First-principles data

* PtTeCl2 (P-1), nanosheet, 4 layers: rVV10 VBM depth below vacuum 7.0 eV
* WMo2Ge3Si3 (Cm), neutral V_Ge center (next to 3 Mo, 5 Si and 2 W), 27-atom cell: r2SCAN+D3(BJ)-ATM DOS near EF (about ±0.4 eV) 0.366 states/eV per atom
* NiAgCu2In2 (P3m1), Pd substituting for Ag, 1 in 6: PBEsol DOS near EF (about ±0.4 eV) 0.356 states/eV per atom
* Pb2SeTe (I41/amd): r2SCAN theoretical band gap Eg 0.7 eV [observed: PbSe0.5Te0.5 (alloy, Fm-3m): band gap = 0.3 eV (300 K, optical gap)]
* Fe3Ni7 (C2/m), (110) surface, 13.4 Å film: PBEsol surface formation energy 2.8 J/m2
* Nb3W2Mo2 (R-3m), (10-11) surface, 3.8 Å film: optPBE-vdW (remark: doubtful: it includes the strain energy of another functional's geometry) surface formation energy 3.2 J/m2
* Ga5P3As2 (Cm), (010) surface, 3.9 Å film: PBEsol theoretical band gap Eg 1.7 eV [observed: bulk GaAs0.4P0.6 (alloy, F-43m): band gap = 2.1 eV (300 K)]
* CdNiC2O6 (R-3), Co substituting for Ni, 1 in 7: GAM theoretical HOMO-LUMO energy gap ΔEHL 0.469 eV
* In4GaAs5 (I-4m2), (100) surface, 8.5 Å film: PBEsol surface formation energy 0.6 J/m2
* GeSiCSn (Pmc2_1), Ga_Si center, 1 in 8: PBEsol DOS near EF (about ±0.4 eV) 0.095 states/eV per atom
* Hf3PtS8 (C2/m), As_S center (site 3 of 4), 1 in 24: PBEsol (remark: doubtful: it includes the strain energy of another functional's geometry) ΔE_sub 2.2 eV
* HgPo (P3_121), (10-10) surface, 13.3 Å film: TASK EA 3.9 eV
* CoS2Cl2 (C2/m): r2SCAN minimum interatomic distance 2.035 Å
* WAl (Fd-3m), (111) surface, 10.8 Å film: PBEsol+SOC DOS near EF (about ±0.2 eV) 0.502 states/eV per atom
* LaYIr2P2O2 (P4mm), Se_P center (site 1 of 2), 1 in 8: PBEsol DOS near EF (about ±0.4 eV) 0.272 states/eV per atom
* half-Heusler MgCuSb (F-43m), neutral Sb_i center, 24-atom cell: PBEsol (remark: doubtful: a label or description may not fit the structure that was computed) DOS near EF (about ±0.4 eV) 0.264 states/eV per atom
* MgSb2 (Cmce): r2SCAN lattice constant a 8.824 Å, b 9.258 Å, lattice parameter c 12.63 Å, ρ_calc 5.171 g cm⁻³, average distance from each atom to its closest neighbor 2.876 Å, average distance from Sb to its 7 nearest neighbors 3.159 Å
* NbMo2ReS8 (Pmm2), neutral V_Mo center (site 1 of 2), 24-atom cell, from the pure elements: PET-OMAD-S (machine-learned potential) (remark: doubtful: it includes the strain energy of another functional's geometry) energy of formation 4.8 eV
* Al4AsSb3 (P3m1), neutral V_As center, 72-atom cell: r2SCAN theoretical HOMO-LUMO energy gap ΔEHL 0.000 eV
* hP6-WB2: PBEsol average volume per atom 9 Å^3/atom [observed: WB2 (P6/mmm): volume = 8.03 Å³/atom (diffraction)]
* ZrNi2Al5 (C2/m): HSE06 DOS near EF (about ±0.4 eV) 0.200 states/eV per atom
* Bi2Te3 (R3m), sheet, 1 layer: evGW0@r2SCAN theoretical band gap Eg 1.6 eV [observed: Bi2Te3 (R-3m): band gap = 0.1 eV (film, 2 layers, Scanning tunnelling spectroscopy)]
* SrPd2Sb (Pmmn): r2SCAN lattice constant a 4.671 Å, b 7.135 Å, lattice parameter c 5.696 Å, ρ_calc 7.388 g cm⁻³, average distance from each atom to its closest neighbor 2.795 Å, average distance from Sb to its 6 nearest neighbors 2.726 Å
* NaSrVF6 (P312), neutral vanadium self-interstitial, 27-atom cell: r2SCAN cell spin magnetic moment 11 μB, maximum local spin moment 2.442 μB